How well do first-principles methods describe NaB6C6N12H30I (R-3)?

Volume. Calculations give 9.95 Å³/atom with r2SCAN+rVV10. In the lab it is 10.73 Å³/atom (diffraction).